Benchmark for AuPb3 (I-42m)

Superconducting temperature. Calculations give 4.8 K with anisotropic Eliashberg theory in r2SCAN and 4.8 K with isotropic Eliashberg theory in r2SCAN. Experiment gives 4.4 K (tetragonal) and 4.42 K.